Computed values

DFT-r2SCAN predicts that V substituting for Nb (site 1 of 2) in Nb5MoSn2 in P-4m2 (5% V) has a lattice parameter a of 5.245 Å, a c-axis length of 5.264 Å, a mean dopant–neighbour distance over the 14 closest atoms of 3.031 Å and a relative variation of the volume per atom of -0.768 %.

DFT-r2SCAN gives a S_Se center (5-fold site) in strontium yttrium silver selenide (SrYAgSe3) in Cmcm (on 1 of 18 sublattice sites) a lattice parameter a of 4.169 Å, a lattice parameter b of 13.81 Å, a c-axis length of 10.73 Å, a mean separation between the doped site and its nearest neighbour (NN) of 2.520 Å and a relative variation of the volume per atom of -0.251 %.

DFT-r2SCAN gives titanium niobium silicide (Ti2NbSi6) in C222 a lattice parameter a of 4.745 Å, a lattice parameter b of 8.189 Å, a c-axis length of 6.568 Å, a theoretical density of 4.647 g/cm³, a nearest-neighbor distance averaged over all atoms of 2.559 Å and a minimum distance between any two atoms of 2.529 Å.

DFT-r2SCAN predicts that a Sb_Bi center (next to 4 Bi and 8 Th) in Th-Bi compound ThBi in Imma (on 1 of 16 sublattice sites) has a lattice parameter a of 6.943 Å, a lattice parameter b of 10.66 Å, a c-axis length of 6.640 Å, a mean dopant–neighbour distance over the 12 closest atoms of 3.498 Å and a relative variation of the volume per atom of -0.339 %.

DFT-r2SCAN gives the Ti-Ga-Sn compound Ti4Ga5Sn in P4/m a lattice parameter a of 6.358 Å and a c-axis length of 4.012 Å.

DFT-r2SCAN gives Ag substituting for Au in Au2Sn3 in R-3c (1 in 12) a lattice parameter a of 7.296 Å, a c-axis length of 16.27 Å, a mean dopant–neighbour distance over the 7 closest atoms of 2.820 Å and a relative variation of the volume per atom of 0.088 %.

DFT-r2SCAN predicts that a Pt_Sn center in L12 Pd3Sn (on 1 of 8 sublattice sites) has a lattice parameter a of 3.990 Å, a mean dopant–neighbour distance over the 12 closest atoms of 2.817 Å and a relative variation of the volume per atom of -0.922 %.

DFT-r2SCAN predicts that Fr2PtH4 in I4/mmm has a lattice parameter a of 6.352 Å and a c-axis length of 8.907 Å.

DFT-r2SCAN gives Zr4InC2Se in P-6m2 a lattice parameter a of 3.422 Å and a c-axis length of 13.79 Å.

DFT-PBEsol predicts that a Ga_W center (14-fold site) in W in Pm-3n (on 1 of 32 sublattice sites) has a lattice parameter a of 5.028 Å, a mean dopant–neighbour distance over the 14 closest atoms of 2.920 Å and a relative variation of the volume per atom of -0.254 %.

r²SCAN+D3(BJ) gives nickel selenide (NiSe) in R-3m a lattice parameter a of 3.670 Å and a c-axis length of 18.10 Å.

DFT-r2SCAN gives a Zn_Co center in Ru-Fe-Co-Ga compound RuFeCoGa in F-43m (25% Zn doping) a lattice parameter a of 5.880 Å, a mean dopant–neighbour distance over the 8 closest atoms of 2.599 Å and a relative variation of the volume per atom of 1.733 %.

r²SCAN+rVV10 gives HgGeTe in P3m1 a lattice parameter a of 4.113 Å and a c-axis length of 5.534 Å.

DFT-r2SCAN predicts that calcium yttrium selenide (CaY6Se8) in Fm-3m has a lattice parameter a of 11.51 Å.

r²SCAN+rVV10 predicts that titanium sulfide (TiS3) in P21/m has a lattice parameter a of 4.996 Å, a lattice parameter b of 3.402 Å and a c-axis length of 8.818 Å. Measurements on it find a = 4.968, b = 3.401, c = 8.81 Å (295 K, powder X-ray diffraction, on the paper's own axes).

DFT-r2SCAN gives B substituting for C (site 3 of 5) in W2TiSi2C5 in R3m (1 in 20) a lattice parameter a of 3.155 Å, a c-axis length of 41.62 Å, a mean dopant–neighbour distance over the 4 closest atoms of 2.083 Å and a relative variation of the volume per atom of 0.670 %.

DFT-r2SCAN predicts that TiTaW2 in P-3m1 has a lattice parameter a of 4.530 Å and a c-axis length of 11.09 Å.

DFT-r2SCAN predicts that In2AlPSb2 in P3m1 has a lattice parameter a of 4.385 Å and a c-axis length of 21.63 Å.

DFT-r2SCAN predicts that a S_O center (3-fold site) in calcium platinum gold oxide (CaPt2AuO6) in C2/m (on 1 of 18 sublattice sites) has a lattice parameter a of 7.294 Å, a lattice parameter b of 10.42 Å, a c-axis length of 3.347 Å, a mean dopant–neighbour distance over the 3 closest atoms of 2.217 Å and a relative variation of the volume per atom of 3.194 %.

r²SCAN+D3(BJ) predicts that a Pb_Sn center in TaSnS3Se in P3m1 (on 1 of 4 sublattice sites) has a lattice parameter a of 3.566 Å, a c-axis length of 11.99 Å, a mean dopant–neighbour distance over the 6 closest atoms of 2.632 Å and a relative variation of the volume per atom of 1.043 %.

DFT-r2SCAN predicts that Si7C4Ge3 in P1 has a lattice parameter a of 3.376 Å, a lattice parameter b of 4.824 Å and a c-axis length of 12.53 Å.

DFT-r2SCAN gives an Ir_V center in mcbirneyite (Cu3V2O8) (on 1 of 4 sublattice sites) a lattice parameter a of 5.160 Å, a lattice parameter b of 5.389 Å, a c-axis length of 6.604 Å, a mean dopant–neighbour distance over the 4 closest atoms of 1.852 Å and a relative variation of the volume per atom of 1.513 %.

DFT-r2SCAN predicts that an Au_Pt center (10-fold site) in Fe3C-type Pt3Si (8.33% Au doping) has a lattice parameter a of 5.753 Å, a lattice parameter b of 7.511 Å, a c-axis length of 5.569 Å, a mean dopant–neighbour distance over the 2 closest atoms of 2.490 Å and a relative variation of the volume per atom of 1.303 %.

DFT-r2SCAN gives a Sb_P center (next to 3 Mo and 3 Ta) in tantalum tungsten molybdenum phosphide (TaWMo2P4) in P3m1 (on 1 of 16 sublattice sites) a lattice parameter a of 3.274 Å, a c-axis length of 12.99 Å, a mean dopant–neighbour distance over the 6 closest atoms of 2.647 Å and a relative variation of the volume per atom of 2.148 %.

r²SCAN+D3(BJ) predicts that a Bi_Te center in 1T-NbTe2 in P-3m1 (12.5% Bi doping) has a lattice parameter a of 3.688 Å, a c-axis length of 6.758 Å, a mean dopant–neighbour distance over the 3 closest atoms of 2.923 Å and a relative variation of the volume per atom of -1.485 %.

DFT-r2SCAN gives the Zr-Ti-In compound Zr2TiIn in P4/mmm a lattice parameter a of 4.385 Å and a c-axis length of 4.343 Å.

DFT-HSE06 gives an Au_Si center (site 2 of 2) in two-layer pseudowollastonite (CaSiO3) (on 1 of 6 sublattice sites) a lattice parameter a of 11.71 Å, a lattice parameter b of 7.034 Å, a c-axis length of 10.63 Å, a mean dopant–neighbour distance over the 4 closest atoms of 1.960 Å and a relative variation of the volume per atom of 2.439 %.

DFT-HSE06 predicts that zinc blende ScN in F-43m has a lattice parameter a of 4.864 Å, a theoretical density of 3.404 g/cm³, a nearest-neighbor distance averaged over all atoms of 2.106 Å and an average bond length from Sc to its 4 closest atoms of 2.106 Å. Measurements on ScN (cubic, Fm-3m) find a density of 4.21 g/cm³ (theoretical (fully dense) density).

DFT-r2SCAN gives a Zn_In center in InAl5P2Sb4 in P1 (on 1 of 4 sublattice sites) a lattice parameter a of 4.191 Å, a lattice parameter b of 8.498 Å, a c-axis length of 9.513 Å, a mean dopant–neighbour distance over the 4 closest atoms of 2.547 Å and a relative variation of the volume per atom of -1.204 %.

DFT-r2SCAN gives Ga substituting for Zn in Cd2Zn2Se3Te in C2 (25% Ga) a lattice parameter a of 13.41 Å, a lattice parameter b of 6.086 Å, a c-axis length of 6.084 Å, a mean dopant–neighbour distance over the 4 closest atoms of 2.604 Å and a relative variation of the volume per atom of 2.573 %.

DFT-r2SCAN predicts that Sc2WBiO8 in Cmmm has a lattice parameter a of 6.706 Å, a lattice parameter b of 6.864 Å and a c-axis length of 6.528 Å.

DFT-r2SCAN gives the Mg-Rh-Ni compound Mg4RhNi in I422 a lattice parameter a of 6.170 Å, a c-axis length of 5.543 Å, a theoretical density of 4.073 g/cm³, a nearest-neighbor distance averaged over all atoms of 2.652 Å and a minimum distance between any two atoms of 2.652 Å.